First-principles data

With PET-OMat-S (machine-learned potential), we obtain for B2 RuV in Pm-3m a ΔHf of -0.2 eV/atom.
With PBE, we obtain for CuIr in P-6m2 an elastic constant C13 of 135.6 GPa, an elastic constant C33 of 350.1 GPa, an elastic constant C44 of 53.27 GPa, a polarization-averaged intraband plasma energy of 5.912 eV, a ħω_p,ab of 6.652 eV and a Drude plasma frequency for light polarized along c of 4.045 eV.
With PBEsol, we obtain for WVSi in F-43m an elastic constant C12 of 162.6 GPa, an elastic constant C44 of 17.78 GPa, a largest local spin magnetic moment μ_spin of 0.953 μ_B and a ν_VRH of 0.475.
With r²SCAN, we obtain for half-Heusler NiHfSi (at 8 gigapascals) a volume of 15 Å³ per atom.
Calculations on ordered Ta0.5Nb0.5Mo in P4/mmm with PBEsol yield a lowest ω_opt(Γ) (< 0 if imaginary) of 121.2 cm-1, a basal-plane resistivity due to electron-phonon scattering at 300 K of 4.402 μΩ-cm and a 300 K electron mean free path of 15.86 nm.
Calculations on CsCl-type MgAu with PET-OMAD-S (machine-learned potential) yield an incompressibility of 86 GPa.
With PBEsol, we obtain for KO3Br in R3m ((0001)-plane biaxial strain: +2.4%) a volume of 17 Å³ per atom. Measurements on unstrained KO3Br (R3m) find a volume of 16.95 Å³/atom (diffraction).
Calculations on alpha′-InAg3 in Pm-3m with PBEsol yield a volume of 18 Å³ per atom. In the lab, it shows a volume of 17.79 Å³/atom (diffraction).
With PET-OMAD-S (machine-learned potential), we obtain for delafossite AlCuO2 in R-3m ((0001)-plane biaxial strain: +1%) a volume of 10 Å³ per atom. As measured, unstrained AlCuO2 (R-3m) has a volume of 10.04 Å³/atom (diffraction).
Calculations on Li2O in Fm-3m (-1% biaxial strain in the (001) plane) with LDA yield an E_strain of 1.325 meV atom⁻¹ and an average of the two in-plane principal stresses (tension taken as positive) of -2.508 GPa.
With LDA, we obtain for TiSiC2 in P-4m2 a ΔHf of -0.1 eV/atom.
Calculations on cubic CoSe2 in Pa-3 with PET-OMAD-S (machine-learned potential) yield a Hill-averaged shear modulus GH of 73.04 GPa, a VRH Young's modulus of 182.9 GPa, an elastic constant C11 of 235.2 GPa, an elastic constant C12 of 67.07 GPa, an elastic constant C44 of 66.48 GPa and a ν_VRH of 0.252.
Calculations on ordered LiBr0.75Cl0.25 in Pm-3m with PBEsol yield an incompressibility of 30 GPa.
Calculations on bcc V with PBEsol yield a volume of 13 Å³ per atom. In the lab, V (Im-3m) shows a volume of 13.78 Å³/atom (diffraction).
With PBE+D3(BJ), we obtain for B2NP in Cm a computed E_gap of 0.0 eV.
Calculations on antifluorite SnMg2 (ε_biax = +3% in the (001) plane, all other strains zero) with PBEsol yield a lowest ω_opt(Γ) (< 0 if imaginary) of 169.6 cm-1.
Calculations on 6H-SiC (initialized in form 2 of P63mc) with PBEsol yield a lowest ω_opt(Γ) (< 0 if imaginary) of 139.5 cm-1 and a κL perpendicular to c at 300 K of 415.2 W/(m·K). Experiment gives SiC (P63mc) a thermal conductivity of 4.9 W/(cm K) (6H, single crystal, in the basal plane, 300 K, n-type, N impurity 1e17 per cm3, longitudinal heat flow).
With PBEsol, we obtain for hcp Mg in P63/mmc (at 2 GPa) (remark: doubtful) a linear expansion coefficient α∥c at 300 K of 21.57 ppm/°C. Experiment gives Mg (P63/mmc) at ambient pressure a linear thermal expansion coefficient of 26 10⁻⁶/K (along c, 293 K).
With PBEsol, we obtain for TlNaO2 in R-3m a unit-cell edge length a of 3.368 Å, a lattice parameter c of 16.48 Å, a ρ_calc of 7.983 g cm⁻³ and a ⟨dNN⟩ of 2.344 Å. Experimentally, it has a = 3.35, c = 16.5 Å (α-NaFeO2 type).
With PBEsol, we obtain for ordered Mg0.5Hg0.5S in P-4m2 ((001)-plane biaxial strain: -2%) a strain perpendicular to the (001) plane of 3.094 %.
Calculations on Nb in Im-3m with r²SCAN yield a DOS near EF (about ±0.4 eV) of 1.346 states/eV per atom, a polarization-averaged intraband plasma energy of 9.246 eV and a direction-averaged ρλ of 3.978 10⁻¹⁶ Ω m². When it is measured, the plasma energy is 7.91 eV (from infrared Drude fit, optical) and the product of resistivity and mean free path is 3.72 10⁻¹⁶ Ω m² (the material constant of Mayadas et al.).
With PBEsol, we obtain for AlBP2 in P-4m2 (+2% uniaxial strain along [100], other dimensions held) an E_strain of 3.986 meV atom⁻¹ and a uniaxial stress σ (positive in tension) of 4.220 GPa.
With r²SCAN+rVV10, we obtain for C in R-3m ((0001)-plane biaxial strain: -4.5%) a volume of 8 Å³ per atom. When unstrained C (Fd-3m) is measured, the volume is 5.67 Å³/atom (303 K, diffraction).
Calculations on hcp Re ((0001)-plane biaxial strain: +2.4%) with AM05 yield a DOS near EF (about ±0.2 eV) of 0.909 states/eV per atom, a polarization-averaged intraband plasma energy of 7.217 eV, a ħω_p,ab of 6.652 eV, a Drude plasma frequency for light polarized along c of 8.232 eV, a direction-averaged ρλ of 5.934 10⁻¹⁶ Ω m² and a ρ0λ within the basal plane of 6.745 10⁻¹⁶ Ω m².
With PBEsol, we obtain for ordered Mg0.5Zn0.5Te in P-4m2 an electron band mass of 0.13 m0.
Calculations on LaSi2 in I4/mmm with PBE (remark: doubtful: the cell is unstable against strain in DFT) yield an elastic constant C11 of 80.75 GPa, an elastic constant C12 of 44.01 GPa, an elastic constant C13 of 4.79 GPa, an elastic constant C33 of 217.1 GPa and an elastic constant C44 of -21.75 GPa.
With rev-vdW-DF2, we obtain for CdCl2-type CdBr2 in R-3m ((0001)-plane biaxial strain: +1.2%) a unit-cell edge length a of 4.056 Å, a lattice parameter c of 18.66 Å, a ρ_calc of 5.101 g cm⁻³, a ⟨dNN⟩ of 2.812 Å, a min. Cd–1NN distance of 2.812 Å and a longest Cd–neighbour distance in the first coordination sphere of 2.812 Å. Experiment gives unstrained CdBr2 (R-3m) a = 3.95 Å and a density of 5.19 g/cm³ (298 K).
Calculations on cubic ReO3 ((001)-plane biaxial strain: -2.4%) with PET-OMat-S (machine-learned potential) yield a volume of 13 Å³ per atom. Experimentally, unstrained ReO3 (Pm-3m) has a volume of 13.02 Å³/atom (diffraction).
With LDA, we obtain for rock-salt TaC in Fm-3m (at 8 GPa) a DOS near EF (about ±0.2 eV) of 0.301 states/eV per atom and an average Fermi velocity of 9.819 10⁵ m/s.
With PET-OMAD-S (machine-learned potential), we obtain for SnCuSc in F-43m a ΔHf of -0.6 eV/atom.
With revPBE, we obtain for cubic Na3SbSe4 (ε_biax = +1.5% in the (001) plane, all other strains zero) an E_strain of 1.508 meV atom⁻¹ and an average of the two in-plane principal stresses (tension taken as positive) of 0.526 GPa.
Calculations on CaZn2P2 in P-3m1 with PBEsol yield a ΔHf of -0.7 eV/atom.